## AuLaGe (P6_3mc, hexagonal), uniaxial strain ε = +1.6% along [0001]
r2SCAN+SOC results
remark: doubtful
electronic DOS in a window of about ±0.2 eV centered on the Fermi energy: 0.249 states/eV per atom

## WRe (Pm-3m)
r2SCAN results
electronic DOS in a window of about ±0.2 eV centered on the Fermi energy: 0.810 states/eV per atom

## RuAl (ruthenium monoaluminide) (Pm-3m, cubic), using the RuSi cell parameters
PBEsol results
electronic DOS in a window of about ±0.2 eV centered on the Fermi energy: 0.702 states/eV per atom
mean carrier speed at the Fermi energy: 6.161 10⁵ m/s
direction-averaged Drude plasma frequency: 8.306 eV
mean ρ0 × λ over crystal directions: 5.318 10⁻¹⁶ Ω m²

## TaGeSi (P4/nmm, tetragonal)
WC results
electronic DOS in a window of about ±0.2 eV centered on the Fermi energy: 0.272 states/eV per atom

## Ni3InN (Pm-3m)
r2SCAN+rVV10 results
electronic DOS in a window of about ±0.2 eV centered on the Fermi energy: 0.314 states/eV per atom
direction-averaged Drude plasma frequency: 3.063 eV
mean ρ0 × λ over crystal directions: 20.51 10⁻¹⁶ Ω m²

## TiHf2C3 (P-3m1, trigonal)
r2SCAN results
electronic DOS in a window of about ±0.2 eV centered on the Fermi energy: 0.126 states/eV per atom
Hill-averaged shear modulus GH: 188.4 GPa
VRH Young's modulus: 450.7 GPa
elastic constant C11: 497.1 GPa
elastic constant C12: 120.1 GPa
elastic constant C13: 125.1 GPa

## Al2SrGe2 (P-3m1, trigonal), using the CaAl2Ge2 cell parameters
RPBE results
electronic DOS in a window of about ±0.2 eV centered on the Fermi energy: 0.129 states/eV per atom

## BaSi2 (barium silicide) (P-3m1, trigonal), using the CaSi2 cell parameters
r2SCAN results
electronic DOS in a window of about ±0.2 eV centered on the Fermi energy: 0.349 states/eV per atom
mean carrier speed at the Fermi energy: 6.221 10⁵ m/s
direction-averaged Drude plasma frequency: 4.563 eV
c-axis unscreened plasma energy: 3.518 eV
mean ρ0 × λ over crystal directions: 17.53 10⁻¹⁶ Ω m²
basal-plane ρλ: 15.17 10⁻¹⁶ Ω m²

## MAX-phase AlTi2N
PBEsol results
electronic DOS in a window of about ±0.2 eV centered on the Fermi energy: 0.462 states/eV per atom

## CaGe2 (calcium digermanide) (I4/mmm, tetragonal)
rSCAN results
electronic DOS in a window of about ±0.2 eV centered on the Fermi energy: 0.447 states/eV per atom
mean carrier speed at the Fermi energy: 5.933 10⁵ m/s

## WC-type molybdenum monophosphide, +4.5% biaxial strain in (10-10), no Poisson relaxation
PBE results
electronic DOS in a window of about ±0.2 eV centered on the Fermi energy: 0.455 states/eV per atom
mean carrier speed at the Fermi energy: 5.463 10⁵ m/s
direction-averaged Drude plasma frequency: 4.990 eV
mean ρ0 × λ over crystal directions: 11.88 10⁻¹⁶ Ω m²
E(ε) − E(0): 90.46 meV/atom
half-trace of the in-plane stress tensor (compression negative): 20.20 GPa

## TaTiC2 (P4/mmm, tetragonal)
PBEsol results
electronic DOS in a window of about ±0.2 eV centered on the Fermi energy: 0.294 states/eV per atom
mean carrier speed at the Fermi energy: 6.990 10⁵ m/s
Hill-averaged shear modulus GH: 228.8 GPa
VRH Young's modulus: 550.3 GPa
elastic constant C11: 602.3 GPa
elastic constant C12: 205.2 GPa

## B2 CoAl (Pm-3m)
PBE results
electronic DOS in a window of about ±0.2 eV centered on the Fermi energy: 0.430 states/eV per atom

## cubic lanthanum dihydride
WC results
electronic DOS in a window of about ±0.2 eV centered on the Fermi energy: 0.316 states/eV per atom
mean carrier speed at the Fermi energy: 5.112 10⁵ m/s

## AlB2-type tantalum diboride
PBEsol results
electronic DOS in a window of about ±0.2 eV centered on the Fermi energy: 0.322 states/eV per atom
mean carrier speed at the Fermi energy: 8.922 10⁵ m/s
direction-averaged Drude plasma frequency: 9.186 eV
unscreened plasma energy in the basal plane: 9.055 eV
c-axis unscreened plasma energy: 9.443 eV
mean ρ0 × λ over crystal directions: 5.720 10⁻¹⁶ Ω m²

## CdAg (Pm-3m, cubic), under 3 GPa pressure
PBEsol results
electronic DOS in a window of about ±0.2 eV centered on the Fermi energy: 0.244 states/eV per atom
mean carrier speed at the Fermi energy: 14.71 10⁵ m/s
direction-averaged Drude plasma frequency: 9.313 eV
mean ρ0 × λ over crystal directions: 8.809 10⁻¹⁶ Ω m²

## purple gold (AuAl2), using the AuGa2 cell parameters
PBE+D3 results
electronic DOS in a window of about ±0.2 eV centered on the Fermi energy: 0.309 states/eV per atom
mean carrier speed at the Fermi energy: 10.87 10⁵ m/s

## WTaSi4 (P4/mmm, tetragonal)
LDA results
electronic DOS in a window of about ±0.2 eV centered on the Fermi energy: 0.212 states/eV per atom

## SrCd2Sb2 (P-3m1)
PBEsol results
remark: doubtful
electronic DOS in a window of about ±0.2 eV centered on the Fermi energy: 0.023 states/eV per atom

## TaAl (Pm-3m)
r2SCAN+rVV10 results
electronic DOS in a window of about ±0.2 eV centered on the Fermi energy: 0.870 states/eV per atom

## TiWC (R3m, rhombohedral)
PBE results
electronic DOS in a window of about ±0.2 eV centered on the Fermi energy: 0.707 states/eV per atom
mean carrier speed at the Fermi energy: 2.579 10⁵ m/s

## γ-TiAl (P4/mmm), +2% uniaxial strain along [110]
RPBE results
electronic DOS in a window of about ±0.2 eV centered on the Fermi energy: 0.928 states/eV per atom
mean carrier speed at the Fermi energy: 3.630 10⁵ m/s
direction-averaged Drude plasma frequency: 4.734 eV
mean ρ0 × λ over crystal directions: 9.044 10⁻¹⁶ Ω m²
E(ε) − E(0): 2.480 meV/atom
stress along the uniaxial loading direction (positive for tension): 2.471 GPa

## RhIr3 (P-6m2, hexagonal)
PBE results
electronic DOS in a window of about ±0.2 eV centered on the Fermi energy: 1.307 states/eV per atom

## rock-salt zirconium(III) nitride, shear strain of +2.25% between the [110] and [001] directions
PBEsol results
electronic DOS in a window of about ±0.2 eV centered on the Fermi energy: 0.325 states/eV per atom
mean carrier speed at the Fermi energy: 10.20 10⁵ m/s
direction-averaged Drude plasma frequency: 8.833 eV
mean ρ0 × λ over crystal directions: 6.687 10⁻¹⁶ Ω m²
E(ε) − E(0): 2.410 meV/atom
shear component of the stress tensor: 2.866 GPa
experiment: ZrN (Fm-3m): plasma energy 7.66 eV (film, 295 K, Drude-Lorentz fit to published optical spectra)